First-principles data

* C1 Hf6 N5 (space group C2/m), -2.4% uniaxial strain along [010]: PBEsol a 13.95 Å, b-axis length 3.113 Å, lattice parameter c 6.444 Å, density 14.07 g/cm³, nearest-neighbor distance averaged over all atoms 2.232 Å, shortest Hf nearest-neighbour distance 2.227 Å
* D022 NbPd$_{3}$, at 2 GPa: r2SCAN a 3.893 Å, lattice parameter c 8.004 Å, density 11.28 g/cm³, nearest-neighbor distance averaged over all atoms 2.753 Å, shortest Pd nearest-neighbour distance 2.753 Å, maximum first-shell bond length around palladium 2.792 Å; vs experimental value: NbPd3 (I4/mmm) at ambient pressure: a = 3.87, c = 7.96 Å (diffraction)
* paratellurite (TeO$_{2}$): HSE06 a 4.861 Å, lattice parameter c 7.678 Å, density 5.843 g/cm³, maximum first-shell bond length around oxygen 2.113 Å; vs experimental value: a = 4.811, c = 7.613 Å (powder X-ray diffraction), density 5.9 g/cm³
* Co1 In5 Y1 (space group P4/mmm): r2SCAN a 4.549 Å, lattice parameter c 7.455 Å, density 7.769 g/cm³, nearest-neighbor distance averaged over all atoms 2.840 Å, shortest Y nearest-neighbour distance 3.217 Å, maximum first-shell bond length around yttrium 3.231 Å; vs experimental value: a = 4.551, c = 7.433 Å
* WReSeS3, sheet, +2% uniaxial strain along a shortest lattice vector: r2SCAN a 3.246 Å, b-axis length 5.599 Å, nearest-neighbor distance averaged over all atoms 2.407 Å, vertical distance between the top and bottom atoms 3.228 Å, shortest Re nearest-neighbour distance 2.362 Å, maximum first-shell bond length around rhenium 2.537 Å
* Ag3 C6 Fe1 N6 (space group P$\bar{3}$1m): PBEsol a 6.649 Å, lattice parameter c 7.367 Å, density 3.153 g/cm³, nearest-neighbor distance averaged over all atoms 1.369 Å; vs experimental value: a = 7.008, c = 7.225 Å (x-ray powder diffraction)
* Hf2ZrTiO8 (space group Pm): PBEsol a 6.329 Å, b-axis length 3.936 Å, lattice parameter c 9.433 Å, density 4.410 g/cm³, nearest-neighbor distance averaged over all atoms 1.931 Å, lattice angle β of the conventional cell 90.00 degrees
* Mo1 Nb1 S4, isolated sheet: r2SCAN a 3.278 Å, b-axis length 5.689 Å, nearest-neighbor distance averaged over all atoms 2.425 Å, vertical distance between the top and bottom atoms 3.106 Å, shortest S nearest-neighbour distance 2.417 Å, maximum first-shell bond length around sulfur 2.476 Å
* Y4N3 (space group R-3m), at 8 GPa: r2SCAN a 3.424 Å, lattice parameter c 33.74 Å, density 5.781 g/cm³, nearest-neighbor distance averaged over all atoms 2.350 Å, shortest N nearest-neighbour distance 2.318 Å, maximum first-shell bond length around nitrogen 2.484 Å
* B4 Mn1 (space group Immm), +0.5% biaxial strain in the (001) plane: PBEsol a 2.949 Å, b-axis length 4.615 Å, lattice parameter c 5.347 Å, density 4.480 g/cm³, nearest-neighbor distance averaged over all atoms 1.775 Å, shortest Mn nearest-neighbour distance 2.048 Å; vs experimental value: unstrained B4 Mn1 (C2/m): density 4.45 g/cm³ (X-ray density)
* Ce1 In1 Rh1 (space group P$\bar{6}$2m), +1.5% biaxial strain in the (0001) plane: r2SCAN a 7.689 Å, lattice parameter c 3.865 Å, density 9.008 g/cm³, nearest-neighbor distance averaged over all atoms 2.875 Å, shortest Rh nearest-neighbour distance 2.742 Å, maximum first-shell bond length around rhodium 3.020 Å; vs experimental value: unstrained Ce1 In1 Rh1 (Fe2P type, P-62m): a = 7.547, c = 4.05 Å
* Ag1 Au1 Ta3 (space group Fmm2), I4mm order: r2SCAN a 4.766 Å, b-axis length 4.768 Å, lattice parameter c 15.42 Å, density 16.07 g/cm³, nearest-neighbor distance averaged over all atoms 2.827 Å